First-principles data

| formula | symmetry | case | method | remark | cell volume per atom [A^3/atom] | measured |
|---|---|---|---|---|---|---|
| FeSe | P4/nmm, tetragonal | - | rev-vdW-DF2 | doubtful | 18.2 | volume 19.65 Å³/atom (293 K, diffraction) |
| InGa2P2As | P3m1, trigonal | external pressure of 6 GPa | rev-vdW-DF2 | - | 21.8 | - |
| orthorhombic perovskite CaHfO3 | - | biaxial ε_∥ = +1%, (100) plane | PET-OMat-S (machine-learned potential) | - | 13.1 | - |
| ZrCoAs | F-43m | - | RPBE | - | 16.9 | - |
| WMo7 | P2/m | - | PET-OMat-S (machine-learned potential) | - | 15.8 | - |
| LiCuBr2 | P-4m2 | +1.5% biaxial strain in the (001) plane | PBE+D3 | doubtful: it relaxed to a cell whose proportions differ from the given one's by over 8% | 21.9 | - |
| CaPbTi2O6 | P4mm, tetragonal | - | PBE | - | 13.4 | - |
| TiW | Cmmm, orthorhombic | biaxial ε_∥ = +3%, (010) plane | PET-OMAD-S (machine-learned potential) | - | 16.0 | - |
| ordered Al0.75In0.25N | Cm, monoclinic | uniaxial [010] strain of -0.75% | r2SCAN | - | 11.6 | - |
| ordered Ta0.5Nb0.5N | Pmm2, orthorhombic | - | PBEsol | - | 10.6 | - |
| AlB4N3As2 | Cm, monoclinic | external pressure of 3 GPa | rev-vdW-DF2 | - | 12.2 | - |
| AgLiS | Cmcm | +1% biaxial strain in the (010) plane | PBE+D3(BJ) | - | 17.8 | - |
| TiO2 | Pnma, orthorhombic | - | PBE | - | 17.0 | TiO2 (P42/mnm): volume 10.41 Å³/atom (diffraction) |
| FePS3 | C2/m, monoclinic | biaxial ε_∥ = +2.25%, (001) plane | rVV10 | - | 20.4 | unstrained FePS3 (C2/m): volume 19.73 Å³/atom (diffraction) |
| Cd2In3GaO8 | R-3m, rhombohedral | - | MACE-MPA-0 (machine-learned potential) | - | 13.8 | - |
| TaAl | Cmmm, orthorhombic | - | PET-OMAD-S (machine-learned potential) | doubtful: it relaxed to a cell whose proportions differ from the given one's by over 8% | 16.3 | - |
| NaAg4I5 | C2/m, monoclinic | - | PBE | - | 30.1 | - |
| Ti3Cr3S | Cm, monoclinic | biaxial ε_∥ = +0.8%, (010) plane | LDA | - | 13.3 | - |
| SnSi4CGe4 | Cm, monoclinic | biaxial ε_∥ = -0.8%, (001) plane | PBEsol | - | 19.4 | - |
| cubic perovskite KMgF3 | - | - | SevenNet-0 (machine-learned potential) | - | 13.3 | volume 12.70 Å³/atom (diffraction) |
| CuInSe2 | Fdd2, orthorhombic | - | PBE | - | 25.4 | CuInSe2 (I-42d): volume 24.29 Å³/atom (diffraction) |
| Sn5O6 | P2_1/c, monoclinic | uniaxial [001] strain of +1% | MACE-MPA-0+D3(BJ) (machine-learned potential) | - | 17.8 | - |
| Mg3ZnS2Se2 | I4/mmm | +2.25% uniaxial strain along [100] | MACE-MPA-0 (machine-learned potential) | - | 19.2 | - |
| Nb4TaN5 | I4/mmm | - | MACE-MPA-0 (machine-learned potential) | - | 11.1 | - |